[HSE] InIrLiTa in F-43m: calculated least direct gap = 1.97 eV, calculated band gap with spin-orbit coupling = 1.51 eV
[HSE] Ca3OSi in Pnma: calculated least direct gap = 0.61 eV; vs experiment: band gap 0.87 eV (powder, diffuse reflectance)
[HSE] NbO3Rb in P2/c: calculated least direct gap = 5.13 eV
[HSE06+D3] AgIn2SbTe2 in I-4m2: calculated least direct gap = 0.63 eV, calculated band gap with spin-orbit coupling = 0.39 eV, density = 6.04 g/cm³, energy above competing phases = 26 meV/atom
[r2SCAN+U] I2NiO6 in P3: calculated least direct gap = 3.62 eV
[HSE] O7Y2Zr2 pyrochlore: calculated least direct gap = 4.46 eV
[HSE] CaMgS2 in R-3m: calculated least direct gap = 4.68 eV
[HSE] Li4O6TeZn in C2/c: calculated least direct gap = 5.01 eV, density = 4.70 g/cm³, energy above competing phases = -6 meV/atom